First-principles data

rhombohedral CsGeCl$_{3}$ (R3m); r²SCAN+D4; cell length a 7.654 Å; unit cell dimension c 9.425 Å
LaNi (Cmcm); LAK; cell length a 3.907 Å; cell length b 11.414 Å; unit cell dimension c 4.423 Å; vs expt.: a = 3.907, b = 10.81, c = 4.396 Å (on the paper's own axes)